tetragonal Au5GeSb [P4/mmm, no. 123] was studied in r2SCAN meta-GGA, where its volume equals 19.5 Å³ per atom.
1T-hafnium(IV) selenide [P-3m1, no. 164] was studied in r²SCAN+D3(BJ)+SOC, where its calculated smallest direct gap equals 1.531 eV. In experiments on it, the smallest direct gap is 2.02 eV (1T, reflectivity).
Within HSE06 hybrid DFT, hexagonal Sc3CoAl3Ge2 [P-62m, no. 189] ((10-10)-plane biaxial strain: +1.5%, cell clamped out of plane) is found to have a calculated band gap of 0.00 eV.
Within BEEF-vdW, Nb2Zn [I4/mcm] is found to have an energy of formation of 0.06 eV per atom.
Within PET-OMat-S (machine-learned potential), hexagonal Mo3Rh [P6_3/mmc, no. 194] is found to have a lowest optical phonon at the zone centre (negative if imaginary) of 14.36 cm⁻¹.
rhombohedral lanthanum gallium oxide [R-3c, no. 167] (at p = 15 GPa) was studied in HSE06 hybrid DFT, where its volume equals 11.0 Å³ per atom. Measurements on LaGaO3 (R-3c) at ambient pressure find a volume of 11.91 Å³/atom (diffraction).
Within HSE06 hybrid DFT, Tl2SnSTe2 [P3m1] is found to have an energy of formation of -0.21 eV per atom.
tetragonal Pt2NiIn [P4/mmm, no. 123] was studied in r2SCAN meta-GGA (remark: without LO-TO splitting), where its top optical phonon equals 201 cm⁻¹.
Within DD-PBE0, monoclinic YHTeSe [Pm, no. 6] is found to have a calculated band gap of 1.90 eV.
orthorhombic TaZrCN [Pmm2, no. 25] was studied in DFT (PBEsol), where its bulk modulus equals 297 GPa.
tetragonal Sc2HfVO [P4/mmm, no. 123] (same cell size and shape as Sc2HfNbO) was studied in HSE06 hybrid DFT, where its density of states within about 0.2 eV of the Fermi level equals 0.507 states/eV per atom, its spin polarisation near the Fermi level equals -38.60 % and its largest spin moment on one atom equals 2.748 μB.
trigonal VTiSi2C4 [P3m1, no. 156] was studied in DFT (PBEsol), where its volume equals 11.2 Å³ per atom.